WC-type tungsten mononitride, Ta substituting for W, 1 in 18 by DFT-PBE -> DOS near EF (about ±0.4 eV) 0.519 states/eV per atom
aluminium phosphate (AlPO₄) (space group I4̄, no. 82), (100) surface plane, 10.1 Å film by TPSS (remark: doubtful: it includes the strain energy of another functional's geometry) -> specific surface energy 1.09 J/m^2
PbSnBr₄ (lead tin bromide) (space group C2/m, no. 12) by PBE0@PBE -> calculated minimum direct energy gap 3.673 eV
TiSiC₂ (space group P3m1, no. 156), N substituting for C (site 4 of 6), 1 in 18 by HSEsol (remark: doubtful: the k-mesh, or the interpolation on it, may be too coarse) -> calculated largest gap near EF 0.812 eV, calculated E_LUMO − E_HOMO 0.218 eV
ordered Ge₀.₀₆₂₅Si₀.₉₃₇₅ (space group P3m1, no. 156), Mg substituting for Si (site 1 of 15), 1 in 45 by DFT-PBEsol (remark: doubtful: the moment doesn't fit the electron count, so bands are partly filled on this k-mesh) -> total spin moment per cell 0.500 μB, maximum local spin moment 0.044 μB
InGa₂PAs₂ (space group Imm2, no. 44), (100) surface plane, 4.0 Å film by HSE06@PBE -> calculated Eg 2.15 eV
BaNbO₃ (barium niobium oxide) (space group R3̄m, no. 166) by SevenNet-l3i5 (machine-learned potential) -> average volume per atom 14.3 Å3/atom [experiment: BaNbO3 (Pm-3m): volume = 13.18 Å³/atom (diffraction)]
intermetallic NiZnSn₂ (space group P3̄m1, no. 164), (101̄0) surface plane, 14.7 Å film by DFT-PBE -> ⟨dNN⟩ 2.577 Å, film thickness measured between the outermost atomic centers 13.22 Å, minimum interatomic distance 2.525 Å
PdNiGe₂ (palladium nickel germanide) (space group P2₁/m, no. 11), (010) surface plane, 3.5 Å film by DFT-PBEsol -> ⟨dNN⟩ 2.344 Å, film thickness measured between the outermost atomic centers 2.936 Å, minimum interatomic distance 2.290 Å
ZrPt₂Se₃Te₃ (space group Cm, no. 8), isolated sheet, 2 layers by r²SCAN+D3(BJ) (remark: doubtful) -> ionisation energy 4.54 eV
intermetallic IrV, thin (110)-oriented layer, about 8 Å thick, with Pt for the outermost Ir by DFT (r2SCAN) (remark: doubtful) -> DOS near EF (about ±0.2 eV) 0.964 states/eV per atom, DOS spin polarization near EF -0.77 %, maximum local spin moment 1.552 μB
GaBSb₂ (space group R3m, no. 160), neutral vacancy on the Ga sublattice, 28-atom cell by DFT (r2SCAN) -> DOS near EF (about ±0.4 eV) 0.172 states/eV per atom
PtTe2 (space group P-3m1), (10-10) surface, 10.5 Å film by PET-MAD-S 1.6 (machine-learned potential) -> specific surface energy 0.57 J/m^2
SnGe₂O₆ (space group C2, no. 5) by PBEsol+D3 (remark: doubtful: it includes the strain energy of another functional's geometry) -> mixing energy relative to GeO₂ and SnO₂ in the P3221 structure -8.367 meV/atom
intermetallic TaW₂ (space group Fmmm, no. 69), (001) surface plane, 13.5 Å film by rev-vdW-DF2 -> work function 5.01 eV
BaFe2OS2 (space group Pmmn), (100) surface, 7.7 Å film by DFT-PBEsol -> ⟨dNN⟩ 2.073 Å, film thickness measured between the outermost atomic centers 5.617 Å, minimum interatomic distance 1.798 Å
Sn₂Cu₅Te₇ (tin copper telluride) (space group C2, no. 5), In substituting for Cu (site 2 of 3), 20% In by DFT-PBE -> DOS near EF (about ±0.4 eV) 0.317 states/eV per atom
ScSiGeNbTe8 (space group Cm) by DFT-PBEsol -> mean nearest-neighbour (NN) distance of germanium for a coordination number of 4 2.689 Å, mean nearest-neighbour (NN) distance of silicon for a coordination number of 4 2.663 Å
TiHfCN (space group R3m, no. 160), (112̄0) surface plane, 9.4 Å film by DFT-PBEsol -> DOS near EF (about ±0.2 eV) 0.393 states/eV per atom
intermetallic IrPtCu (space group P3m1, no. 156) by SCAN (remark: doubtful) -> DOS near EF (about ±0.4 eV) 1.000 states/eV per atom
CoNiAs₂ (cobalt nickel arsenide) (space group P3̄m1, no. 164), (112̄0) surface plane, 3.6 Å film by DFT-PBE -> ⟨dNN⟩ 2.320 Å, film thickness measured between the outermost atomic centers 2.384 Å, minimum interatomic distance 2.309 Å
NaBiSn₂O₆ (sodium bismuth tin oxide) (space group R3, no. 146), Sb substituting for Sn (site 2 of 2), 1 in 6 by DFT-PBE (remark: doubtful: it includes the strain energy of another functional's geometry) -> substitution energy 1.38 eV
HfTiGe2Si2 (space group F222), neutral Si vacancy, 36-atom cell by DFT-PBEsol -> DOS near EF (about ±0.4 eV) 0.441 states/eV per atom
L11 NiCu (space group R-3m), (11-20) surface, 6.2 Å film by DFT-PBEsol -> work function 4.60 eV
Al₃N₂P (space group Imm2, no. 44) by MACE-MPA-0+D3(BJ) (machine-learned potential) -> θD from elastic constants 699.4 K
alpha-PbO2-type magnesium hydride, neutral Li interstitial defect, 24-atom cell, H-rich by DFT (r2SCAN) -> formation energy E_f 1.65 eV
BiSb₃Se₂Te₄ (space group Pm, no. 6), isolated sheet, 2 layers by PBE+rVV10L -> E_vac − E_CBM 4.48 eV
B₅P₃As₂ (space group R3m, no. 160), neutral native B interstitial, 40-atom cell by rev-vdW-DF2 -> calculated E_LUMO − E_HOMO 0.000 eV
ZrSn₂S₆ (zirconium tin sulfide) (space group P3̄m1, no. 164), Ti substituting for Zr, 1 in 4 by PBE+D3(BJ) -> cell length a 3.638 Å, length of lattice vector c 17.29 Å, mean dopant-site bond length (CN = 6) 2.463 Å, relative variation of the volume per atom -1.261 %
PbZrSeS₂ (space group Pm, no. 6) by SevenNet-l3i5 (machine-learned potential) (remark: doubtful: it includes the strain energy of another functional's geometry) -> mixing energy relative to PbZrS₃ and PbZrSe₃ in the R3m structure -3.145 meV/atom
orthorhombic LaScO3 (space group Pnma), (001) surface, 11.3 Å film by DFT-PBE (remark: doubtful: it includes the strain energy of another functional's geometry) -> specific surface energy 1.14 J/m^2
ZrSb (space group P213), (001) surface, 5.6 Å film by DFT-PBEsol -> calculated Eg 0.00 eV